formula & symmetry & case & experiment & functional & computed smallest direct gap [eV] \\
\hline
HfZrN$_2$O & I4mm & external pressure of 6 GPa & - & HSE06 & 3.264 \\
beryllium cadmium selenide (BeCdSe$_2$) & P$\bar{4}$m2 & ε$_{biax}$ = +1% in the (001) plane & - & B3PW91 & 2.827 \\
AlBNP & P3m1 & [1$\bar{1}$00] axis strained uniaxially by -3% & - & LDA & 1.181 \\
GeO$_2$ & I$\bar{4}$m2 & - & GeO2 (rutile, P42/mnm): band gap 4.68 eV (10 K, optical absorption) & MN12-SX & 5.633 \\